HSE gives NiAl2O4 (space group Cm) a theoretical band-gap energy of 3.92 eV. Experimentally, NiAl2O4 (spinel, Fd-3m) has an optical gap of 3.34 eV (ceramic, 298 K, UV-Vis absorption).

HSE gives RbMgRu2O8 (space group P-3) a theoretical band-gap energy of 0.00 eV.

HSE predicts that Ba2AlUS6 (space group Fm-3m, No. 225) has a theoretical band-gap energy of 1.61 eV.

HSE gives CaBi4Cu3O12 (space group Im-3, No. 204) a theoretical band-gap energy of 0.00 eV.

HSE predicts that ZnGa3ON3 (space group P1) has a theoretical band-gap energy of 1.52 eV.

HSE predicts that Ag8SnSe6 (space group Pmn21) has a theoretical band-gap energy of 0.83 eV. In experiments on it, the band gap is 0.82 eV.

r2SCAN+U gives Co2Fe3W(PO4)6 (space group R3, No. 146) a theoretical band-gap energy of 1.95 eV.

r²SCAN gives KY2OsO6 (space group P21/c) a theoretical band-gap energy of 1.58 eV.

r²SCAN predicts that BaZnAlF7 (space group P21/c) has a theoretical band-gap energy of 6.51 eV.

HSE predicts that Rb2NbCl5F (space group I4mm, No. 107) has a theoretical band-gap energy of 2.08 eV.

HSE predicts that Ru2GeSi (space group P4/mmm, No. 123) has a theoretical band-gap energy of 0.00 eV. Experimentally, RuSi0.5Ge0.5 (alloy, P213) has a band gap of 0.2 eV (electrical transport).

r²SCAN predicts that KNiMnS3 (space group P2_1/m, No. 11) has a theoretical band-gap energy of 0.00 eV.